Computed values

1. YAlIn₂N₄ (Pmm2, #25): HSE calculated lowest direct band-gap energy E_dir 1.437 eV
2. W₄Nb₃ (C2/m, #12): MACE-MPA-0 (machine-learned potential) softest optical mode frequency at q = 0 (negative if unstable) 137.1 cm⁻¹
3. gallium(III) phosphide: r2SCAN+D4 calculated band-gap energy 1.84 eV [measured: band gap = 2.24 eV (sphalerite, 298 K)]
4. NiV₂ (Fm3̄m, #225): MACE-MPA-0 (machine-learned potential) (remark: without LO-TO splitting) ω_max(Γ) 193 cm⁻¹
5. Ga₃PAs₂ (Cc, #9): GFN1-xTB (tight binding) atomic volume 23.5 Å^3/atom
6. marcasite-type osmium diantimonide: PET-MAD-S 1.6 (machine-learned potential) atomic volume 21.8 Å^3/atom [measured: volume = 21.24 Å³/atom (298 K, diffraction)]
7. Cu₂GaAlO₄ (Pnnm, #58), -4.5% biaxial strain in the (001) plane: GGA-PBEsol ΔE vs. the undeformed cell 64.70 meV/atom, mean in-plane stress σ∥ (positive = tensile) -22.90 GPa
8. TaCoNiAl (P4mm, #99): PET-OMat-S (machine-learned potential) elastic stiffness c44 114.8 GPa, Hill-averaged Poisson ratio 0.305, longitudinal wave velocity of the polycrystalline aggregate 5.364 km s⁻¹, shear sound speed (polycrystalline) 2.843 km s⁻¹, Debye temperature ΘD from the average sound velocity 402.2 K
9. moschelite (mercury(I) iodide) (I4/mmm, #139), +0.75% uniaxial strain along [100]: r2SCAN+D3(BJ) (remark: doubtful) hole effective mass (harmonic mean over directions) 0.583 m_0
10. KAl₂Ga (F4̄3m, #216), on the lattice of KIn2Ga: PET-MAD-S 1.6 (machine-learned potential) elastic stiffness c11 20.99 GPa, elastic stiffness c12 6.46 GPa, elastic stiffness c44 -77.28 GPa
11. bismuth orthoborate (Pnma, #62), at 3 GPa: GGA-PBEsol calculated lowest direct band-gap energy E_dir 2.996 eV
12. WZ aluminium arsenide, +1.5% biaxial strain in the (0001) plane: GGA-PBEsol softest optical mode frequency at q = 0 (negative if unstable) 67.85 cm⁻¹, average high-frequency dielectric constant 9.654, isotropically averaged refractive index n(λ → ∞) 3.107 [measured: unstrained AlAs (F-43m): refractive index = 2.95 (at 850 nm); unstrained AlAs (sphalerite, F-43m): electronic permittivity = 8.16 (extrapolated to high frequency)]
13. L12 MnPt3 (Pm-3m), at 6 GPa: r²SCAN (remark: without LO-TO splitting) ω_max(Γ) 223 cm⁻¹
14. Nd2BiO2 (I4/mmm), +1% biaxial strain in the (001) plane: GGA-PBEsol a 3.967 angstrom, unit-cell parameter c 13.50 angstrom, D_calc 8.277 g/cc, average nearest-neighbor distance 2.547 angstrom, shortest center-to-vertex distance in the Nd coordination polyhedron 2.286 angstrom, longest center-to-vertex distance in the Nd coordination polyhedron 2.286 angstrom [measured: unstrained Nd2BiO2 (I4/mmm): a = 3.993 Å (powder)]
15. Mg₇MnAs₄ (P4̄2m, #111), at 1 GPa: r²SCAN DOS near EF (about ±0.4 eV) 0.406 states/eV per atom, spin polarization near the Fermi level -22.85 %, largest atomic spin magnetic moment 3.777 μ_B
16. ilmenite-type lithium metatantalate (R3̄, #148): revPBE calculated lowest direct band-gap energy E_dir 4.486 eV [measured: LiTaO3 (R3c): smallest direct gap = 4.9 eV (298 K)]
17. SnSi3O8 (Cmmm): PET-OMAD-S (machine-learned potential) atomic volume 8.9 Å^3/atom
18. zinc-blende MnN (F-43m), +2% biaxial strain in the (110) plane: PET-OMat-S (machine-learned potential) ΔE vs. the undeformed cell 5.768 meV/atom, mean in-plane stress σ∥ (positive = tensile) 4.839 GPa
19. Bi₄AsTe₄I (C2/m, #12), +1% biaxial strain in the (100) plane: PBE+D3(BJ) atomic volume 33.2 Å^3/atom
20. IrCuAl (F-43m): GGA-PBE atomic volume 15.4 Å^3/atom
21. tetragonal lead titanium oxide, +1.6% uniaxial strain along [110], other dimensions held: GGA-PBEsol hole effective mass (harmonic mean over directions) 0.489 m_0, ΔE vs. the undeformed cell 2.412 meV/atom, uniaxial normal stress (compression negative) 4.213 GPa
22. ordered WSi₀.₅Ge₁.₅ (Amm2, #38): r²SCAN calculated band-gap energy 0.00 eV
23. tungsten trisulphide (P4/ncc, #130): r²SCAN effective mass of electrons 0.68 m_0
24. TiO2-II (Pbcn): GGA-PBEsol softest optical mode frequency at q = 0 (negative if unstable) 145.2 cm⁻¹
25. HfVO₄ (Pc, #7), spins ferromagnetic: r²SCAN calculated band-gap energy 0.31 eV
26. Ge5SiN8 (R-3m): PET-OMat-S+D3(BJ) (machine-learned potential) softest optical mode frequency at q = 0 (negative if unstable) 150.4 cm⁻¹
27. zirconium(IV) selenide (P4₂/nmc, #137): GGA-PBE calculated band-gap energy 0.43 eV [measured: ZrSe2 (P-3m1): band gap = 1.12 eV (single crystal, optical absorption)]
28. In₂GaAs₂Sb (I4mm, #107): GGA-PBE (remark: doubtful) DOS near EF (about ±0.2 eV) 0.575 states/eV per atom
29. Hf₄CP₃ (Pmmm, #47): GGA-PBE D_calc 10.21 g/cc, average nearest-neighbor distance 2.480 angstrom, a 3.543 angstrom, cell parameter along the b axis 5.118 angstrom, unit-cell parameter c 7.345 angstrom, mean distance d_avg of the 6 nearest atoms from the P site 2.604 angstrom
30. rock salt carborundum (Fm3̄m, #225), +3% biaxial strain in the (001) plane: PET-MAD-S 1.6 (machine-learned potential) atomic volume 8.5 Å^3/atom [measured: unstrained SiC (R3m): volume = 10.33 Å³/atom (diffraction)]
31. CsCl-type AuLi: GGA-PBE D_calc 11.08 g/cc, average nearest-neighbor distance 2.708 angstrom, a 3.127 angstrom, mean distance d_avg of the 8 nearest atoms from the Li site 2.708 angstrom
32. Co₃Cu₄Al (P3m1, #156): revPBE net magnetization 0.59 μ_B/atom